Simulation summary

1. orthorhombic NiAg<sub>3</sub> (space group Pnnm, no. 58): PET-OMat-S (machine-learned potential) volume 16.0 Å³/atom
2. CuGaSiO4 (space group Cc), -1% biaxial strain in the (001) plane: r2SCAN+D4 volume 11.0 Å³/atom
3. rhombohedral Ga<sub>7</sub>PAs<sub>5</sub>Sb (space group R3m, no. 160): GFN1-xTB (tight binding) volume 24.5 Å³/atom
4. trigonal BiAsTe<sub>2</sub> (space group P3m1, no. 156): MACE-MPA-0+D3(BJ) (machine-learned potential) volume 29.7 Å³/atom
5. H2SeO3 (space group P1), at 4 GPa: PET-MAD-S 1.6+D3(BJ) (machine-learned potential) volume 9.3 Å³/atom
6. monoclinic Ge<sub>2</sub>SnSiO<sub>8</sub> (space group Pm, no. 6), (001) biaxial strain, ε = +1%: DFT-PBEsol volume 9.8 Å³/atom
7. AlW (space group Cmm2): DFT-PBE volume 15.8 Å³/atom
8. rhombohedral Mn<sub>6</sub>TeSe<sub>5</sub> (space group R32, no. 155): DFT-PBE volume 19.9 Å³/atom
9. NbWMo2Se8 (space group Pmm2): PBE+D3(BJ) volume 20.0 Å³/atom
10. orthorhombic HfZrTi<sub>2</sub>N<sub>4</sub> (space group Pmmm, no. 47), (100) biaxial strain, ε = -2.4%: DFT-PBEsol volume 10.2 Å³/atom
11. monoclinic YScN<sub>2</sub> (space group C2/m, no. 12): DFT-PBEsol volume 12.8 Å³/atom
12. orthorhombic WTa<sub>2</sub> (space group Fmmm, no. 69): EAM (force field) volume 17.2 Å³/atom
13. orthorhombic LaMnCo (space group Imma, no. 74), (001) biaxial strain, ε = +1.5%: DFT-PBE volume 17.6 Å³/atom
14. CoPtNi2 (space group Pmmm): EAM (force field) volume 11.6 Å³/atom
15. orthorhombic Pb<sub>2</sub>TiSnO<sub>6</sub> (space group Amm2, no. 38): MACE-MPA-0 (machine-learned potential) volume 13.7 Å³/atom
16. hexagonal W<sub>2</sub>Se<sub>3</sub>Te (space group P-6m2, no. 187), P3m1-type order, 9% pairs of dissimilar atoms: PET-MAD-S 1.6+D3(BJ) (machine-learned potential) volume 21.9 Å³/atom
17. cubic TiAl<sub>2</sub> (space group Fm-3m, no. 225): DFT-PBE volume 19.9 Å³/atom; vs experimental value: TiAl2 (Cmmm): volume 16.09 Å³/atom (diffraction)
18. YMn6Sn4Ge2 (space group P6/mmm): PET-OMat-S (machine-learned potential) volume 16.6 Å³/atom
19. 2H-SiC (space group P63mc), started as wurtzite: DFT-r2SCAN volume 10.3 Å³/atom; vs experimental value: volume 10.34 Å³/atom (diffraction)
20. y-Y<sub>2</sub>Si<sub>2</sub>O<sub>7</sub>, uniaxial strain ∥ [100]: +1%: PET-OMat-S (machine-learned potential) volume 13.3 Å³/atom; vs experimental value: unstrained Y2Si2O7 (P21/m): volume 12.79 Å³/atom (diffraction)
21. CuAu-ordered AlGaAs<sub>2</sub>: DFT-PBEsol volume 22.8 Å³/atom
22. monoclinic Ni<sub>3</sub>Al<sub>4</sub> (space group C2/m, no. 12): DFT-PBEsol volume 12.4 Å³/atom
23. wurtzite CdTe (space group P63mc): DFT-PBEsol volume 34.4 Å³/atom; vs experimental value: CdTe (F-43m): volume 34.01 Å³/atom (diffraction)
24. hexagonal Li<sub>2</sub>ZrMoO<sub>4</sub> (space group P-6m2, no. 187), (0001) biaxial strain, ε = -1.5%: DFT-PBEsol volume 9.6 Å³/atom
25. trigonal AgAu<sub>6</sub>In<sub>5</sub> (space group P3m1, no. 156): DFT-PBEsol volume 20.0 Å³/atom
26. cubic Li<sub>3</sub>AuO (space group Pm-3m, no. 221): DFT-PBEsol volume 11.9 Å³/atom
27. wilkmanite (Ni3Se4) (space group C2/m): DFT-PBEsol volume 16.0 Å³/atom; vs experimental value: volume 16.79 Å³/atom (diffraction)
28. α-Hf, (10-10) biaxial strain, ε = -1.5%: PET-OMAD-S (machine-learned potential) volume 21.3 Å³/atom; vs experimental value: unstrained Hf (P63/mmc): volume 22.35 Å³/atom (diffraction)
29. rock-salt LaTe (space group Fm-3m, no. 225): PET-MAD-S 1.6 (machine-learned potential) volume 33.5 Å³/atom; vs experimental value: volume 32.91 Å³/atom (diffraction)
30. tetragonal La<sub>2</sub>AgZn (space group P4/mmm, no. 123): BLYP volume 28.6 Å³/atom
31. monoclinic AlB<sub>5</sub>P<sub>6</sub> (space group Cm, no. 8): PET-OMAD-S (machine-learned potential) volume 12.8 Å³/atom
32. wurtzite ZnO (space group P63mc): PET-MAD-S 1.6 (machine-learned potential) volume 11.8 Å³/atom; vs experimental value: volume 11.80 Å³/atom (diffraction)